Computed values

AuBaGe [P-6m2] was studied in r²SCAN, where its unsigned quadrupole coupling constant (QCC) of Ge equals 31.6 MHz and its Ge NQR frequency ν_NQR (highest line) equals 5.26 MHz.
K2SrUTe4 [P2/m] was studied in r2SCAN+rVV10, where its average Bader charge of K equals 0.80 e, its average Bader charge of Sr equals 1.47 e, its average Bader charge of U equals 1.83 e and its average Bader charge of Te equals -1.22 e.
Within r²SCAN, PtPdSe2 [P-4m2] is found to have a CIE L* of 72, a CIE a* of 2, a yellowness (b*) of 1 and a colour coordinate C* (CIELAB) of 2.
Ni5Co3 [Pmm2] was studied in r²SCAN, where its net magnetization equals 1.14 μB/atom.
Within r²SCAN, AgPt6V [P4/mmm] is found to have a N(E_F) including spin-orbit coupling of 1.04 per eV per atom.
Within r²SCAN, ScZrSi2 [Amm2] is found to have a reflectance at a wavelength of 450 nm of 47 %, a reflectance at a wavelength of 550 nm of 44 %, a reflectance at a wavelength of 633 nm of 46 % and a reflectance at a wavelength of 650 nm of 46 %.
Within r²SCAN, NbDyEu2O6 [I4/m] is found to have a c-axis hole effective mass of 39 m_0.
Within HSE06, YbSrPBr [R3m] is found to have a calculated E_g of 1.25 eV.
Ba3Pd3Sn [Cmcm] was studied in r²SCAN, where its nearest-neighbour Pd–Sn distance equals 2.77 Å, its minimum Pd–Pd interatomic distance equals 2.83 Å and its nearest-neighbour Ba–Pd distance equals 3.20 Å.
Fe5Si3 [Im-3m] was studied in r²SCAN, where its magnetization equals 0.56 T and its spin polarization ratio at the Fermi level equals 100 %. In experiments on Fe5Si3 (P63/mcm), the saturation magnetisation is 0.75 T.
Within r²SCAN, InNi2MnN [P4/mmm] is found to have a bare conduction-electron plasma energy E_p of 3.24 eV, a lowest plasmon energy of 14.44 eV, an α_s (opaque sample) of 50 %, a light transmittance τ_v of a 10 nm layer of 30 %, a spectral extent of optical hyperbolicity of 0.00 eV and an average interband ε₂ between 800 and 2500 nm of 24.
NaNO2 [Imm2] was studied in r²SCAN, where its K/μ equals 2.34, its speed of longitudinal sound waves equals 4.65 km s⁻¹, its shear wave velocity equals 2.42 km s⁻¹, its average sound velocity equals 2.71 km s⁻¹, its Debye characteristic temperature equals 344 K and its κ_L,min equals 0.96 W/mK. Experiment gives it a Debye temperature of 302 K (single crystal, calorimetric, specific heat below about 4 K).